Simulation summary

Cd1 O4 Sn2 Zn1 in P4/mmm, No. 123
functional: WC
remark: doubtful: it includes the strain energy of another functional's geometry
formation energy: -0.91 eV/atom

Ga1 K8 Nb1 O8 in C2/m, No. 12
functional: SevenNet-l3i5 (machine-learned potential)
remark: without LO-TO splitting
highest zone-center phonon frequency: 710 cm-1

Bi2 Ca1 Mg2 in P-3m1, No. 164
functional: DFT (r2SCAN)
computed smallest direct gap: 1.134 eV

Cu1 O1 Tl1 in Cmcm, No. 63
functional: DFT-PBEsol
remark: doubtful
lattice constant b: 7.413 Å

P4 Tl1 Y3 Zn1 in P-43m, No. 215, (001) biaxial strain, ε = -1.6%
functional: DFT-PBE
static dielectric constant: 12.2

Cu1 Mn1 Sb1 in I-4m2, No. 119, uniaxially strained by -4.5% along [100], zero transverse strain
functional: PET-OMat-S (machine-learned potential)
energy relative to the unstrained cell: 14.73 meV/atom
uniaxial stress, positive in tension: -5.656 GPa

Cs1 F6 Hg1 Ni1 in Imma, No. 74
functional: DFT (r2SCAN)
largest spin moment on one atom: 2.170 μB

Sb2 Th1 in P4/nmm, No. 129
functional: DFT-PBEsol
formation energy: -0.80 eV/atom

Br4 Cu1 Ga1 in C2/m, No. 12
functional: PBE+D3(BJ)
lattice constant a: 12.47 Å
lattice constant b: 3.758 Å
lattice constant c: 6.477 Å
density: 5.053 g/cm³
mean distance to the nearest neighbour: 2.561 Å
β of the conventional cell: 101.3 °

As1 Cd1 F1 Hg1 in R3m, No. 160
functional: PET-MAD-S 1.6 (machine-learned potential)
formation energy: -0.63 eV/atom

Ge7Si in Amm2
functional: Tersoff (force field)
lowest optical phonon at the zone centre (negative if imaginary): 109.8 cm⁻¹

CuPVO4 in P21/c
functional: DFT (r2SCAN)
net magnetic moment: 0.00 μB/atom

Ir1 O4 W1 in Cmmm, No. 65, -1.6% strain applied along the [010] axis
functional: optB88-vdW
volume: 11.2 Å³/atom

Cu2 O2 Sr1 in I4_1/amd, No. 141, under biaxial strain of +3% in the (001) plane, other dimensions fixed
functional: PET-OMat-S (machine-learned potential)
energy relative to the unstrained cell: 10.55 meV/atom
mean in-plane stress, positive in tension: 3.520 GPa

W3MoO12 in P4mm
functional: DFT-PBEsol
lattice constant a: 7.525 Å
lattice constant c: 3.937 Å
density: 6.252 g/cm³
mean distance to the nearest neighbour: 1.826 Å

Ba1 Hf1 O6 Sr1 Ti1 in F-43m, No. 216
functional: GW (G0W0@PBE)
computed smallest direct gap: 4.051 eV

S1 Te1 W1 in R3m, No. 160, R3m site ordering, fraction of unlike pairs = 55%
functional: vdW-DF-C09
remark: doubtful: it includes the strain energy of another functional's geometry
energy relative to the R3m order with 40% unlike pairs: -19.26 meV/atom

ordered In0.5Ga0.5Sb in P3m1, No. 156
functional: DFT-PBEsol
lattice constant a: 4.453 Å
lattice constant c: 7.349 Å
density: 5.632 g/cm³
mean distance to the nearest neighbour: 2.697 Å
shortest distance from In to its first shell of neighbours: 2.776 Å
longest distance from In to its first shell of neighbours: 2.822 Å

Ti3Cu2Al in Pmmn, +0.8% uniaxial strain along [010]
functional: EAM (force field)
remark: doubtful: it relaxed to a cell whose proportions differ from the given one's by over 8%
volume: 15.6 Å³/atom

SnS2 in Fd-3m, +2.25% biaxial strain in the (001) plane
functional: DFT-PBE
energy relative to the unstrained cell: 4.391 meV/atom
mean in-plane stress, positive in tension: 1.272 GPa

Pt1 S1 Se1 in C2/m, No. 12, under biaxial strain of -2.4% in the (001) plane, other dimensions fixed
functional: DFT (LDA)
computed band gap: 0.00 eV

Hf1 O6 Sr2 Ti1 in C2/m, No. 12, same cell size and shape as Sr2HfSnO6
functional: optB88-vdW
mean electron effective mass: 0.78 m_e

Mg2SnSiN4 in I-42m
functional: DFT-PBEsol
computed band gap: 1.30 eV

Al1 Sb1 Se2 Te1 in R3m, No. 160
functional: DFT (LDA)
remark: doubtful: the gap is so narrow that the bands may be inverted
hole mass (harmonic mean over directions): 0.196 m_e

La2OSe2, sheet
functional: DFT (r2SCAN)
ionization energy: 4.86 eV

ordered Al3Si0.5Ge0.5 in P-6m2, No. 187, +3% strain applied along the [1-100] axis
functional: DFT-PBE
uniaxial stress, positive in tension: 1.054 GPa

ordered Sc0.5In0.5N in P-4m2, No. 115
functional: revPBE
formation energy: -0.81 eV/atom

Cl4 K2 Pd1 in P4/mmm, No. 123, (100) biaxial strain, ε = +3.6%
functional: DFT (r2SCAN)
volume: 30.8 Å³/atom
observed: unstrained Cl4 K2 Pd1 (P4/mmm): volume = 28.77 Å³/atom (diffraction)

Mo1 Nb1 Se4, 2D sheet
functional: DFT-PBEsol
work function: 5.53 eV

SrCaZr2O6 in Pmm2
functional: SevenNet-l3i5 (machine-learned potential)
volume: 14.9 Å³/atom

ordered GeS0.5Se0.5 in Pmn2_1, No. 31
functional: GW (G0W0@PBE)
computed band gap: 1.10 eV
observed: GeS0.5Se0.5 (alloy, Pnma): band gap = 1.38 eV (polarised absorption and photoreflectance)

Nb1 O2 in C2/m, No. 12, -1.5% strain applied along the [001] axis
functional: PET-OMAD-S (machine-learned potential)
energy relative to the unstrained cell: 1.376 meV/atom
uniaxial stress, positive in tension: -2.213 GPa